Calculated properties

crystal; space group; system; expt.; theory; remark; result
Al3P2As(100) slab; Imm2; 5.8 Å film; -; SevenNet-0 (machine-learned potential); -; surface energy 0.75 J/m2
wurtzite cadmium(II) telluride; P63mc; -; CdTe (F-43m): formation enthalpy = -102 kJ/mol (293 K); r2SCAN+D4; doubtful: it includes the strain energy of another functional's geometry; formation energy -0.53 eV/atom
Si2CGe; Pmn21; substitutional aluminum on the silicon site (3-fold site), 25% Al; -; r2SCAN+rVV10; doubtful; density of states within about 0.4 eV of the Fermi level 0.071 states/eV per atom
mercury gallium telluride (HgGa2Te4); I-42m; -; -; PET-OMAD-S (machine-learned potential); -; bulk modulus 34 GPa
zinc-blende InAs; F-43m; -; volume = 27.79 Å³/atom (diffraction); PBE; -; volume 29.6 Å³/atom
ordered Al0.25Ga0.75Sb; P-43m; -; -; PBEsol; -; volume 28.7 Å³/atom
Al2ZnSiO6; P-3m1; substitutional gallium on the silicon site, 1 in 4; -; PBE+D3(BJ); -; "lattice constant a 2.964 Å; lattice constant c 13.14 Å; mean distance from the doped site to its 6 nearest neighbours 2.037 Å; change in volume per atom -2.885 %"
GaAl2Sb3; P3m1; (11-20) surface, 8.7 Å film; -; r²SCAN; -; ionization potential 4.99 eV
ferroelectric orthorhombic hafnium(IV) oxide; -; neutral oxygen-site vacancy (4-fold site), 24-atom cell, Hf-rich; -; r²SCAN; doubtful: it includes the strain energy of another functional's geometry; formation energy 0.89 eV
IrAl3; P63/mmc; substitutional molybdenum on the aluminum site, 1 in 36; -; PBE; -; density of states within about 0.4 eV of the Fermi level 0.337 states/eV per atom
B20 NiSi; P213; (001) surface, 8.9 Å film; -; vdW-DF2; doubtful: it includes the strain energy of another functional's geometry; surface energy 0.23 J/m2
rock salt zirconium(III) nitride; Fm-3m; substitutional titanium on the zirconium site, 1 in 16; -; LDA; -; density of states within about 0.4 eV of the Fermi level 0.333 states/eV per atom
ordered Sc0.5In0.25Al0.25N; R-3m; neutral scandium on the indium site, 32-atom cell; -; PBE; -; "calculated widest gap near the Fermi level 1.152 eV; calculated gap between filled and empty levels 1.152 eV"
ordered Zr0.25Hf0.75O2(010) slab; Cmmm; 10.4 Å film; -; PBE; -; surface energy 1.11 J/m2
layered hexagonal aluminium nitride(10-10) slab; -; 8.6 Å film; -; PBE; -; "mean distance to the nearest neighbour 1.891 Å; distance between the film's outermost nuclei 6.747 Å; shortest distance between two atoms 1.870 Å"
Nb2Ti3N5(110) slab; I4/mmm; 6.4 Å film; -; PBEsol; -; density of states within about 0.2 eV of the Fermi level 0.464 states/eV per atom